We ran PBEsol on AgAu₂ (space group No. 194) (on the lattice of Au2Cu) and found that its mean density of states in a window of roughly ±0.2 eV centred on EF is 0.256 states/eV per atom.
When wurtzite AlSb (space group P63mc) (+1% biaxial strain in the (10-10) plane) is calculated with PBE (remark: without LO-TO splitting), the highest phonon wavenumber at q = 0 (without LO–TO splitting) is 305 1/cm. In experiments on unstrained AlSb (F-43m), the highest zone-centre phonon is 319 cm⁻¹ (infrared reststrahlen reflectivity).
We ran PBEsol on Hg₄Mg₂S₃Te₃ (space group No. 156) and found that its ρ is 6.356 g/cc, its mean NN distance is 2.607 Å, its a is 4.344 Å, its c is 21.26 Å and its mean Hg-site bond distance (CN = 4) is 2.698 Å.
When ordered W₀.₅Mo₀.₅O₃ (space group No. 85) (+1% biaxial strain in the (001) plane) is calculated with TPSS (remark: doubtful), the strain-induced change in total energy is -0.068 meV atom⁻¹ and the direction-averaged in-plane stress σip (positive for tension) is 0.580 GPa.
When CrLaKO₄ (space group No. 107) is calculated with PBE, the ρ is 5.238 g/cc, the mean NN distance is 2.096 Å, the a is 3.844 Å, the c is 12.61 Å and the mean Cr-site bond distance (CN = 6) is 1.944 Å.
We ran PET-OMat-S (machine-learned potential) on ordered LiCl₀.₈Br₀.₂ (space group No. 139) and found that its Voigt–Reuss–Hill shear modulus is 19.02 GPa, its modulus of elasticity (Hill average) is 46.83 GPa, its elastic modulus C11 is 57.76 GPa, its elastic modulus C12 is 9.35 GPa, its elastic modulus C13 is 20.00 GPa and its elastic modulus C33 is 47.18 GPa.
We ran GLLB-SC on ordered K₀.₅Li₀.₅TaO₃ (space group No. 146) and found that its mh* (harmonic average over directions) is 1.885 mₑ.
We ran SevenNet-l3i5 (machine-learned potential) on InTaO₄ (indium tantalate) (space group No. 36) and found that its mean atomic volume is 14 Å³ per atom. Measurements on InTaO4 (P2/c) find a volume of 11.98 Å³/atom (diffraction).
We ran LDA on In2TeSe (space group R3m) and found that its bulk elastic modulus is 31 GPa.
We ran GFN1-xTB (tight binding) on WMoSe4 (space group P-3m1) and found that its mean atomic volume is 19 Å³ per atom.
When β1-Cu3Al (space group Fm-3m) is calculated with r²SCAN, the E_f is -0.2 eV per atom. In experiments on Cu3Al (phase not stated), the formation enthalpy is -16.8 kcal/mol (298 K).
When InTl₂SbS₄ (space group No. 112) is calculated with PBE, the E_f is -0.2 eV per atom.
When HgCo₃C (space group No. 221) is calculated with PBE, the mean atomic volume is 11 Å³ per atom.
When Co₄LuP₂ (space group No. 136) is calculated with SevenNet-l3i5 (machine-learned potential) (remark: without LO-TO splitting), the highest phonon wavenumber at q = 0 (without LO–TO splitting) is 364 1/cm.
When SnMgSe₂ (space group No. 99) is calculated with HSE06@PBE, the computed min. direct gap is 1.250 eV.
When CdMgHF₃ (space group No. 63) (at 9 GPa) is calculated with PBEsol, the a is 6.762 Å, the b is 6.203 Å, the c is 6.461 Å, the ρ is 4.773 g/cc, the mean NN distance is 1.849 Å and the shortest H–X distance (X in the first shell) is 1.722 Å.
When AgSbSe2 (space group P3m1) (at 4 GPa) is calculated with AM05, the mean atomic volume is 27 Å³ per atom.
When NaNdOS (space group No. 129) is calculated with PBEsol, the a is 3.989 Å, the c is 9.145 Å, the ρ is 4.913 g/cc and the mean NN distance is 2.504 Å.
We ran SevenNet-0 (machine-learned potential) on TiZr₂N₃ (space group No. 11) (-2% biaxial strain in the (010) plane) and found that its mean atomic volume is 11 Å³ per atom.
We ran PBEsol on ordered HgSe₀.₅Te₀.₅ (space group No. 156) (+3% uniaxial strain along [11-20]) and found that its a is 4.449 Å, its c is 7.276 Å, its ρ is 7.913 g/cc, its mean NN distance is 2.697 Å, its shortest Hg–X distance (X in the first shell) is 2.659 Å and its longest Hg–neighbour distance in the first coordination sphere is 2.825 Å.
When ordered Mg₀.₂₅Zn₀.₇₅O (space group No. 9) (-2% biaxial strain in the (001) plane) is calculated with r²SCAN, the mh* (harmonic average over directions) is 0.807 mₑ, the strain-induced change in total energy is 5.552 meV atom⁻¹ and the direction-averaged in-plane stress σip (positive for tension) is -3.617 GPa.
When cubic strontium zirconate (at 7.5 GPa) is calculated with LDA (remark: doubtful), the mh* (harmonic average over directions) is 1.162 mₑ.
When NaAs (space group No. 19) (at 1 GPa) is calculated with LDA, the electron effective mass m* is 0.27 mₑ.
We ran rVV10 on α-beryllium chloride (+2% biaxial strain in the (100) plane) and found that its electron effective mass m* is 0.42 mₑ.
We ran PBEsol on ScInRb₂Se₄ (space group No. 121) and found that its elastic modulus C13 is 10.33 GPa, its elastic modulus C33 is 70.83 GPa and its elastic modulus C44 is 10.57 GPa.
We ran PBEsol on Al₅GaN₆ (space group No. 146) and found that its mean atomic volume is 11 Å³ per atom.
When Al₄B₄N₄As₃P (space group No. 187) (+4.5% biaxial strain in the (0001) plane, other dimensions held) is calculated with PBE+D3(BJ), the mean NN distance is 1.932 Å, the shortest As–X distance (X in the first shell) is 1.949 Å and the longest As–neighbour distance in the first coordination sphere is 1.975 Å.
When MoZr₃N₄ (space group No. 65) (at 3 GPa) is calculated with LDA, the computed energy gap is 0.0 eV.
We ran SevenNet-0 (machine-learned potential) on Li₃As (lithium arsenide) (space group No. 225) and found that its Voigt–Reuss–Hill shear modulus is 19.97 GPa, its modulus of elasticity (Hill average) is 52.28 GPa, its elastic modulus C11 is 54.60 GPa, its elastic modulus C12 is 41.01 GPa and its elastic modulus C44 is 39.55 GPa.
When ordered Sn₀.₂₅Si₀.₂₅Ge₀.₅ (space group No. 8) (-1% uniaxial strain along [100]) is calculated with LDA, the strain-induced change in total energy is 0.974 meV atom⁻¹ and the uniaxial stress (tension positive) is -1.246 GPa.
When ordered Sn₂.₅Ge₀.₅C₂ (space group No. 160) is calculated with r²SCAN+SOC, the mean density of states in a window of roughly ±0.2 eV centred on EF is 0.136 states/eV per atom.
We ran PBE on CdZn2In2O6 (space group R3m) (+1.6% biaxial strain in the (11-20) plane, other dimensions held) and found that its electron effective mass m* is 0.11 mₑ.